DFT results

crystal, space group, system, lab value, functional, remark, result
NaLiFe2P2, P4mm, -0.5% biaxial strain in the (001) plane, -, revPBE, -, "near-Fermi-level density of states (DOS, window half-width ≈ 0.2 eV) 0.457 states/eV per atom"
HgSiNP, P3m1, -1.5% uniaxial strain along [11-20], -, PBE, -, a 3.638 Å; lattice parameter c 6.206 Å; calculated density 6.453 g/cm^3; mean NN distance 1.997 Å; shortest N–neighbor distance in the first coordination shell 1.676 Å; largest N–ligand distance in the first coordination shell 1.676 Å
AuBiBr4, Cmmm, -, -, PBE+D3(BJ), without LO-TO splitting, top zone-centre optical mode 173 1/cm
Mo2Se3Te, P3m1, -, "Mo2Se3Te (alloy, P63/mmc): optical gap 1.42 eV (1 layer, photoluminescence peak)", PBE+D3(BJ), -, calculated smallest direct gap 1.118 eV